Simulation summary

Compound	Space group	System	Functional	Remark	Result	expt.
matlockite-type BaFI	P4/nmm	-	PW91	-	volume 30.1 Å³ per atom	volume = 28.74 Å³/atom (diffraction)
layered Li2MnO3	C2/m	-	LDA	-	shortest distance from O to its first shell of neighbours 1.873 Å; longest distance from O to its first shell of neighbours 2.106 Å	-
zinc-blende AlP	F-43m	+0.75% biaxial strain in the (001) plane	RPBE	-	static permittivity 10.4	unstrained AlP (F-43m): static permittivity = 9.8 (compilation)
Ga4Se3S	#156	-	PBEsol+D3(BJ)	-	hole mass (harmonic mean over directions) 0.237 m_e	-
WMo2N3	#164	(0001) in-plane biaxial strain of +1%	PET-OMAD-S (machine-learned potential)	-	energy relative to the unstrained cell 3.605 meV/atom; mean in-plane stress, positive in tension 5.806 GPa	-
ZrTa2C2Si	#164	-	PW91	-	calculated band gap 0.00 eV	-
MgFe2O4	I41/amd	-2.4% uniaxial strain along [100]	HSE06	-	calculated smallest direct gap 2.736 eV; largest spin moment on one atom 4.215 μB	MgFe2O4 (spinel, Fd-3m): ordered moment = 3.89 μB (for Fe, Fe3+ on tetrahedral A site, 14 mol% Mg on A sites, neutron diffraction)
In4AsN3	#215	-	GFN1-xTB (tight binding)	without LO-TO splitting	top optical phonon 413 cm⁻¹	-
YSc2InN4	#160	(0001) in-plane biaxial strain of +0.75%	r2SCAN	-	mean electron mass 0.45 electron masses	-
Pb2SeTe	#166	-	PBE	-	volume 32.4 Å³ per atom	-
InGaS2	#156	-	PET-OMat-S+D3(BJ) (machine-learned potential)	-	bulk modulus 33 GPa	-
NaCl-type aluminum arsenide	-	-	PBE+D3(BJ)	-	density of states within about 0.2 eV of the Fermi level 0.390 states/eV per atom; mean Fermi velocity 7.571 10⁵ m/s	-
TiNiSi4	#38	-	PBE	-	density of states within about 0.2 eV of the Fermi level 0.557 states/eV per atom	-
PbMgSeTe	#156	-	r2SCAN	-	lattice constant a 4.665 Å; lattice constant c 7.795 Å; density 4.952 g/cm³; mean distance to the nearest neighbour 2.723 Å	-
barium disilicide	#191	at 0.5 gigapascals	SevenNet-0 (machine-learned potential)	-	volume 25.4 Å³ per atom	BaSi2 (P6/mmm) at ambient pressure: volume = 26.87 Å³/atom (diffraction)
Ga2AsSb	P-4m2	-	PET-MAD-S 1.6 (machine-learned potential)	-	volume 21.2 Å³ per atom	-
Cs5Cl3Br2	#65	-	PBEsol	-	mean electron mass 0.32 electron masses	-
Hf2VCN2	#44	(010) in-plane biaxial strain of -1.5%	WC	not the ground state; doubtful	calculated band gap 0.00 eV	-
Rb3Cl2Br	#187	uniaxial strain ∥ [0001]: +2.4%	MACE-MPA-0 (machine-learned potential)	-	volume 39.2 Å³ per atom	-
InGa3AlSb5	#160	(0001) in-plane biaxial strain of -2%	PBE	-	energy relative to the unstrained cell 8.249 meV/atom; mean in-plane stress, positive in tension -2.117 GPa	-
chromium mononitride	#139	-	CHGNet 0.3.0 (machine-learned potential)	-	volume 9.0 Å³ per atom	CrN (Fm-3m): volume = 8.92 Å³/atom (diffraction)
ScAl3O6	#146	-	MACE-MPA-0 (machine-learned potential)	-	bulk modulus 204 GPa	-
Mo2Se3Te	#164	-	PBE+D3(BJ)	-	energy of formation -0.56 eV per atom	-
rock salt sodium bromide	-	+2.4% (001) biaxial strain, out-of-plane dimension fixed	r2SCAN+rVV10	doubtful	lowest optical phonon at the zone centre (negative if imaginary) 133.1 cm⁻¹	-
Zr2CN	#123	(100) in-plane biaxial strain of +1.5%	PBEsol+SOC	-	density of states within about 0.2 eV of the Fermi level 0.259 states/eV per atom; mean Fermi velocity 7.920 10⁵ m/s	-
In4P3N	#215	(001) in-plane biaxial strain of -0.8%	PBE	doubtful	density of states within about 0.2 eV of the Fermi level 0.031 states/eV per atom	-
NiHf2	#225	-	LDA	-	mean Fermi velocity 2.945 10⁵ m/s	-
In8Se5S3	#156	-	MACE-MPA-0+D3(BJ) (machine-learned potential)	-	shear modulus (Hill average) 16.94 GPa; Young's modulus (Hill average) 42.62 GPa; elastic constant C11 72.85 GPa; elastic constant C12 27.82 GPa; elastic constant C13 9.99 GPa; elastic constant C33 40.75 GPa	-
rhombohedral graphite (carbon)	-	initial symmetry R-3m, configuration 2	rev-vdW-DF2	-	energy relative to the P63/mmc structure 0.21 meV/atom	-
Ga3InN4	#156	-	HSE06	-	calculated band gap 1.86 eV	Ga3InN4 (alloy, P63mc): band gap = 2.55 eV (film, 105 nm, 295 K, optical transmission)
Mo4S7Se	#156	-	optB88-vdW	-	mean electron mass 0.66 electron masses	-
Ga6AlP2As5	#8	uniaxial strain ∥ [100]: -1%	GFN1-xTB (tight binding)	-	energy relative to the unstrained cell 0.433 meV/atom; uniaxial stress, positive in tension -0.598 GPa	-